compound; space group; system; method; remark; result; experiment
β-cobalt; -; (111) surface plane, 8.0 Å film; PBEsol; -; "density of states within about 0.2 eV of the Fermi level 0.780 states/eV per atom; spin polarisation near the Fermi level -61.80 %; largest spin moment on one atom 1.670 μB"; -
Cd6SSe5; R3; -; LDA; -; "calculated widest gap near the Fermi level 0.372 eV; calculated gap between filled and empty levels 0.372 eV"; -
KO3Br; R3m; (11-20) surface plane, 18.1 Å film; PET-OMat-S (machine-learned potential); -; surface energy 0.09 J/m²; -
Cs2FI; R-3m; (11-20) surface, 9.6 Å film; PBEsol; -; calculated smallest direct gap 3.499 eV; -
Be24HfMn; C2/m; neutral Hf antisite on the Be site (Hf_Be) (site 6 of 10), 26-atom cell, from the pure elements; AM05; doubtful: it includes the strain energy of another functional's geometry; formation energy 0.38 eV; -
In5GaP3As3; P31m; -; r²SCAN; -; volume 26.1 Å³ per atom; -
CoPt2Al2; Imm2; (010) surface, 3.7 Å film; PBE; -; density of states within about 0.2 eV of the Fermi level 0.739 states/eV per atom; -
CsTlAgTiF6; F-43m; -; SevenNet-l3i5 (machine-learned potential); doubtful: the cell and its end members may not have kept one structure; energy of mixing from Tl2AgTiF6 and Cs2AgTiF6 in the Fm-3m structure -6.890 meV/atom; -
MnCu; R-3m; (11-20) surface plane, 9.0 Å film; PBE; not the ground state; work function 4.06 eV; -
half-Heusler MnPtSb; -; (110) surface plane, 4.4 Å film; LDA; -; "density of states within about 0.2 eV of the Fermi level 0.625 states/eV per atom; spin polarisation near the Fermi level 71.50 %; largest spin moment on one atom 3.918 μB"; -
WCr2Si6; C222; neutral W-site vacancy (V_W), 36-atom cell; PBEsol; -; "mean outward shift of the defect site's first shell of neighbours -0.092 Å; largest shift of a host atom 0.141 Å"; -
ordered NbAs0.5P0.5; Imm2; (010) surface plane, 6.8 Å film; PBE; doubtful: it includes the strain energy of another functional's geometry; surface energy 2.35 J/m²; -
TiO2; Pnma; (001) surface, 18.1 Å film; PBEsol; -; "mean distance to the nearest neighbour 1.832 Å; distance between the film's outermost nuclei 16.80 Å; shortest distance between two atoms 1.773 Å"; -
GeBi4Te7; P-3m1; Si substituting for Bi (Si_Bi) (site 2 of 2), 1 in 12; r2SCAN+rVV10; -; "calculated widest gap near the Fermi level 0.553 eV; calculated gap between filled and empty levels 0.000 eV"; undoped GeBi4Te7 (P-3m1): band gap 0.22 eV (0 K)
HfSTe; P3m1; -; PBE+D3(BJ); -; "lattice constant a 3.734 Å; lattice constant c 6.240 Å"; -
InAlO3; R3c; (11-20) surface plane, 7.8 Å film; PBE; -; calculated smallest direct gap 1.687 eV; -
CoNiSi; Pmn21; (100) surface plane, 5.5 Å film; PBE; -; work function 4.87 eV; -
ordered PbTe0.25S0.25Se0.5; P4mm; (110) surface plane, 9.2 Å film; HSE06; -; calculated smallest direct gap 1.049 eV; -
BaPbZr2O6; Amm2; -; HSE06@PBE; -; "calculated widest gap near the Fermi level 5.134 eV; calculated gap between filled and empty levels 5.134 eV"; -
NbVP2; Imm2; (010) surface, 6.6 Å film; PBE; -; density of states within about 0.2 eV of the Fermi level 0.653 states/eV per atom; -
SnS2 (tin(IV) sulfide); Fd-3m; (001) surface plane, 7.8 Å film; PBEsol; -; ionization energy 6.00 eV; SnS2 (2H polytype, hexagonal layered, P-3m1): ionisation energy 6.44 eV (single crystal, (001) face, 300 K, XPS valence band and secondary electron cut-off)
Si8Ge3C5; I-4m2; -; MACE-MPA-0 (machine-learned potential); -; "shear modulus (Hill average) 53.20 GPa; Young's modulus (Hill average) 140.8 GPa; highest zone-centre vibration of the computed cell 629.4 cm⁻¹; Poisson's ratio (Hill average) 0.324; Vickers hardness (empirical estimate) 8.033 GPa; longitudinal speed of sound in a polycrystal 7.378 km/s"; -
PbSnSSe; R3m; neutral S antisite on the Se site (S_Se), 28-atom cell, from the pure elements; PBE; -; formation energy 0.06 eV; -
In2GaAl3Sb2As4; Cm; -; PET-OMat-S (machine-learned potential); -; "longitudinal speed of sound in a polycrystal 4.480 km/s; transverse speed of sound in a polycrystal 2.549 km/s; elastic Debye temperature 279.3 K"; -
NbB2 (niobium diboride); -; (11-20) surface slab, about 9 Å thick, with Ta for the outermost Nb; optB86b-vdW; -; density of states within about 0.2 eV of the Fermi level 0.282 states/eV per atom; -
B4N2PAs; P3m1; (11-20) surface plane, 7.4 Å film; PBE; doubtful: the cells may differ in a second way, such as a distortion that only some of them made, so their differences needn't come from the stated change; electron affinity 3.96 eV; -
NbPO5; P4/nmm; As substituting for P, 1 in 4; PBE0@PBE; -; "calculated widest gap near the Fermi level 6.034 eV; calculated gap between filled and empty levels 6.034 eV"; -
MgIn2Se4 (magnesium indium selenide); R-3m; Fe substituting for Mg (Fe_Mg), 1 in 4; rev-vdW-DF2; -; substitution energy 2.90 eV; -
ordered Al0.5In0.5B5As6; Cm; -; PBE; -; volume 15.9 Å³ per atom; -
Na3AgO; R-3m; Cu substituting for Ag (Cu_Ag), 1 in 7; PBE; doubtful: it includes the strain energy of another functional's geometry; substitution energy 0.87 eV; -
MgCd2SeTe2; P3m1; (11-20) surface plane, 6.7 Å film; r²SCAN; -; electron affinity 3.47 eV; -
GaAl2N3; P3m1; neutral Al vacancy (site 1 of 4), 48-atom cell, from the pure elements; PBEsol; doubtful: it includes the strain energy of another functional's geometry; formation energy 9.13 eV; -